metanatrolite (Na2Al2Si3O10) (C2): theory against experiment

Volume. Calculations give 12.48 Å³/atom with r²SCAN. In the lab it is 12.96 Å³/atom (diffraction).